DFT results

Formula & Space group & System & Method & Remark & Result & experimental value \\
\hline
NbPbO$_3$ & Pm$\bar{3}$m & - & DFT-PBEsol & - & volume 13.2 Å^3/atom & - \\
Ca$_2$Cs$_2$AsP & P4mm & - & vdW-DF & - & volume 37.4 Å^3/atom & - \\
NaC & Immm & - & MS1 & - & volume 17.6 Å^3/atom & volume 18.05 Å³/atom (diffraction) \\
Ru$_3$CuSc$_4$ & Im$\bar{3}$m & - & DFT-PBEsol & - & density 7.088 g/cm3; mean nearest-neighbor separation 2.750 Å; cell length a 6.351 Å; mean bond length at the Ru site for 8-fold coordination 2.750 Å; mean bond length at the Cu site for 8-fold coordination 2.750 Å & - \\
TaTl$_3$Se$_4$ & I$\bar{4}$3m & keeping the Tl$_3$TaS$_4$ lattice & DFT-r2SCAN & without LO-TO splitting & maximum zone-center phonon frequency (no LO-TO splitting) 279 cm-1 & - \\
TiPt2Se4Te2 & P-3m1 & +2% uniaxial strain along [11-20] & rVV10 & - & magnetic moment 0.04 μB per atom & - \\
AlIn$_2$N$_3$ & P3m1 & (0001) biaxial strain, ε$_∥$ = -3%, ε$_⊥$ = 0 & DFT-HSE06 & - & computed direct gap E$_g$,dir 1.437 eV & - \\
Rb2LiIrI5Br & Cm & - & PET-OMAD-S (machine-learned potential) & - & maximum phonon frequency at Γ (simulation cell) 242.6 cm-1; formation energy referenced to the P$\bar{3}$m1 phases of Rb$_2$LiIrBr$_6$ and Rb$_2$LiIrI$_6$ 3.671 meV atom⁻¹ & - \\
Ba2LaAsO6 & Fm-3m & - & MS2 & - & electron effective mass 0.56 m₀ & - \\
ZrTa$_5$C$_3$ & P3m1 & - & DFT-r2SCAN & - & ΔH$_f$ -0.70 eV per atom & - \\
Ga$_2$Se$_2$S & Cm & - & PET-MAD-S 1.6 (machine-learned potential) & - & G$_{Hill}$ 15.97 GPa; Young's modulus E in the Hill approximation 39.01 GPa; maximum phonon frequency at Γ (simulation cell) 368.5 cm-1; formation energy referenced to the Cm phases of Ga$_2$S$_3$ and Ga$_2$Se$_3$ 8.792 meV atom⁻¹; isotropic Poisson ratio (VRH) 0.221; polycrystalline longitudinal elastic wave velocity v$_l$ 3.273 km s⁻¹ & - \\
PbSrNa$_2$Cl$_6$ & R3 & sheared by +1.12% between the [11$\bar{2}$0] and [1$\bar{1}$00] axes & DFT-r2SCAN & - & mean nearest-neighbor separation 2.785 Å; shortest Sr–neighbor distance in the first coordination shell 2.887 Å; d$_{max}$ from Sr to its first coordination shell 2.930 Å & - \\
GeMoO$_4$ & I4$_1$md & - & BLYP & doubtful: it includes the strain energy of another functional's geometry & ΔH$_f$ -1.61 eV per atom & - \\
MgLi$_2$GeSe$_2$S$_2$ & C2 & - & GAM & doubtful & hole effective mass (harmonic mean over directions) 0.758 m₀ & - \\
ordered Ga$_{0.75}$Al$_{0.25}$N & P3m1 & under biaxial strain of -1.2% in the (0001) plane & vdW-DF3-opt2 & - & computed direct gap E$_g$,dir 2.237 eV & Ga0.75Al0.25N (alloy, P63mc): band gap 3.95 eV (film, 106 nm, 300 K, spectroscopic ellipsometry) \\
Ni$_6$HfGe & P$\bar{6}$m2 & - & DFT-PBEsol & - & electronic DOS in a window of about ±0.2 eV centered on the Fermi energy 0.483 states/eV per atom; G$_{Hill}$ 67.97 GPa; Young's modulus E in the Hill approximation 183.6 GPa; elastic stiffness c11 309.4 GPa; elastic stiffness c12 154.2 GPa; elastic stiffness c13 142.7 GPa & - \\